Calculations on WC-type ruthenium monoboride with AM05 yield a density of states within about 0.4 eV of the Fermi level of 0.294 states/eV per atom.
Calculations on CdSn2GeSeSTe2 (#6) ((1,1) superlattice) with r2SCAN+rVV10 yield a volume of 27.5 Å³ per atom.
With MVS, we obtain for SbTeSe (#12) a mean electron effective mass of 0.25 electron masses.
With EAM (force field), we obtain for FePd2Cu (P4/mmm) a bulk modulus of 165 GPa.
Calculations on PtMnSe2S2 (#11) ((2,2) superlattice) with PBEsol+DMFT yield a largest lasting moment of a d shell in the paramagnet of 3.343 μB and a largest instantaneous moment of a d shell of 3.557 μB.
With DFT-PBEsol, we obtain for Al2Fe4TiHf (#129) ((2,2) superlattice) a formation energy of -0.46 eV per atom.
Calculations on Ti2CuZn3 (R-3m) with OFR2 (remark: doubtful: it includes the strain energy of another functional's geometry) yield a formation energy of -0.24 eV per atom.
With DFT-r2SCAN, we obtain for Ga2CuAuLa (#129) (remark: doubtful: it includes the strain energy of another functional's geometry) a formation energy of -0.62 eV per atom.
With DFT-r2SCAN, we obtain for NiPtSi (P4/nmm) a volume of 12.7 Å³ per atom.
With DFT-HSE06, we obtain for AuCuTi (#191) ((1,1) superlattice) (remark: doubtful: it includes the strain energy of another functional's geometry) a formation energy of -0.12 eV per atom.
With WC, we obtain for δ-AuSn (P63/mmc) a formation energy of -0.13 eV per atom. As measured, AuSn (P63/mmc) has a formation enthalpy of -30.5 kJ/mol (at 273 K, by metal solution calorimetry).
Calculations on GaInPSb (#17) with DFT-PBEsol yield a computed band gap of 0.00 eV.
With DFT-PBEsol, we obtain for NiPt4Fe3 (#139) a volume of 13.3 Å³ per atom.
With DFT-PBEsol, we obtain for Fe2CoMn (#123) ((4,4) superlattice) a net magnetic moment of 1.88 μB per atom.
Calculations on Ba2Mg4CoPt (Amm2) (1 + 1 superlattice) with mBEEF yield a net magnetic moment of 0.19 μB per atom.
With DFT-r2SCAN, we obtain for GaAlCo2Sc (#65) ((1,1) superlattice) a formation energy of -0.26 eV per atom.